Simulation summary

Crystal; Space group; Theory; Result; observed
ScSI; Pmmn, no. 59; PBE0; "lattice constant a 3.914 Å; lattice constant b 5.075 Å; lattice constant c 9.949 Å"; -
Os2Si3 (osmium sesquisilicide); Pbcn, no. 60; revTPSS; "lattice constant a 11.098 Å; lattice constant b 8.970 Å; lattice constant c 5.562 Å"; a = 11.094, b = 8.927, c = 5.551 Å (diffraction, on the paper's own axes)
tetragonal barium peroxide; I4/mmm, no. 139; LDA; "lattice constant a 3.734 Å; lattice constant c 6.640 Å"; a = 3.806, c = 6.841 Å (C11)
anatase titanium dioxide; I41/amd, no. 141; MS2; "lattice constant a 3.781 Å; lattice constant c 9.583 Å"; a = 3.784, c = 9.515 Å (anatase)
cubic MnKCs2F6; -; vdW-DF-cx; lattice constant a 9.043 Å; a = 9.067 Å (single crystal, single-crystal X-ray diffraction)
calomel (mercury(I) chloride); -; B3LYP; "lattice constant a 4.908 Å; lattice constant c 11.139 Å"; a = 4.478, c = 10.91 Å (calomel, 299 K, X-ray diffraction)
HgIn2Se4; I-4; BLYP; "lattice constant a 6.198 Å; lattice constant c 12.109 Å"; a = 5.77 Å (tetragonal)
pyrite-type manganese ditelluride; Pa-3, no. 205; B3LYP; lattice constant a 7.137 Å; a = 6.943 Å